{"compound": "antimony selenoiodide (SbSeI)", "space_group": "F-43m, cubic", "method": "r2SCAN+rVV10", "V/N [Å^3/atom]": 35.6, "measured": "SbSeI (Pnma): volume 31.15 Å³/atom (diffraction)"}
{"compound": "La2Ge2Br", "space_group": "I41/amd, tetragonal", "method": "r2SCAN+rVV10", "V/N [Å^3/atom]": 28.7}
{"compound": "GeF2", "space_group": "P212121", "method": "r2SCAN", "V/N [Å^3/atom]": 16.3, "measured": "volume 16.73 Å³/atom (diffraction)"}
{"compound": "Sc2SnC MAX phase", "method": "r2SCAN", "V/N [Å^3/atom]": 18.2}
{"compound": "RbHgGeF6", "space_group": "P-1, triclinic", "method": "HSE06", "V/N [Å^3/atom]": 20.8}
{"compound": "Rb3Na8Ca2H7", "space_group": "I4/mmm, tetragonal", "method": "r2SCAN", "V/N [Å^3/atom]": 27.7}
{"compound": "Sc3TlB", "space_group": "Pm-3m, cubic", "method": "r2SCAN", "V/N [Å^3/atom]": 20.4, "measured": "volume 18.47 Å³/atom (diffraction)"}
{"compound": "SrYNi2P2", "space_group": "P63/mmc, hexagonal", "method": "r2SCAN", "V/N [Å^3/atom]": 18.3}